[GGA-PBEsol] Ga5ScN6 (R3): incompressibility = 177 GPa
[PET-OMAD-S (machine-learned potential)] nickel selenide (Fm-3m): incompressibility = 129 GPa
[GGA-PBEsol] ordered HgS0.5Te0.5 (P-4m2), lattice parameters set to Cd2STe values: incompressibility = 58 GPa
[PET-OMat-S (machine-learned potential)] Fe2Pt3Ni3 (Pmmm): incompressibility = 127 GPa
[r²SCAN] strontium (Im-3m): incompressibility = 10 GPa [experimental value: Sr (Fm-3m): bulk modulus 11.6 GPa (300 K)]
[PET-OMAD-S (machine-learned potential)] Mg2CdZnTe4 (P1): incompressibility = 38 GPa
[SevenNet-l3i5 (machine-learned potential)] hexagonal close-packed iridium: incompressibility = 347 GPa [experimental value: Ir (Fm-3m): bulk modulus 355 GPa]
[MACE-MPA-0 (machine-learned potential)] GaScCu2O4 (P312): incompressibility = 131 GPa
[r²SCAN] ordered Sn0.25Si0.75 (P-4m2): incompressibility = 78 GPa
[MACE-MPA-0 (machine-learned potential)] VCr2As2I2 (C2/m): incompressibility = 27 GPa
[MACE-MPA-0 (machine-learned potential)] Ga2TeS (R-3m): incompressibility = 62 GPa
[r²SCAN] AlCo2Nb (P4/mmm): incompressibility = 189 GPa
[LDA] ordered AlAs0.5P0.5 (P3m1): incompressibility = 82 GPa
[MACE-MPA-0 (machine-learned potential)] ordered Ti0.5Hf0.5SnO4 (P-1): incompressibility = 191 GPa
[SevenNet-l3i5 (machine-learned potential)] PbTiSr2O6 (P4/mmm): incompressibility = 128 GPa
[MACE-MPA-0 (machine-learned potential)] TiVHfO6 (P3m1): incompressibility = 244 GPa
[GGA-PBE] diamond-cubic germanium (Fd-3m): incompressibility = 59 GPa [experimental value: bulk modulus 77 GPa (diamond structure, single crystal)]
[r²SCAN] face-centered cubic aluminum: incompressibility = 93 GPa [experimental value: bulk modulus 75 GPa (293 K)]
[PET-OMAD-S+D3(BJ) (machine-learned potential)] PtZrSe4 (P2/m): incompressibility = 49 GPa
[GFN1-xTB (tight binding)] ordered GaP0.5As0.5 (Cm): incompressibility = 63 GPa
[SevenNet-l3i5 (machine-learned potential)] Sn2TeS (P4/mmm): incompressibility = 47 GPa
[PET-OMAD-S (machine-learned potential)] B1 cadmium telluride: incompressibility = 49 GPa [experimental value: bulk modulus 68.7 GPa (6-coordinate, high-pressure phase)]
[PET-MAD-S 1.6 (machine-learned potential)] HfSiC2 (P6_3mc): incompressibility = 161 GPa
[PET-OMat-S (machine-learned potential)] Fe4Ti2GeC (R-3m): incompressibility = 215 GPa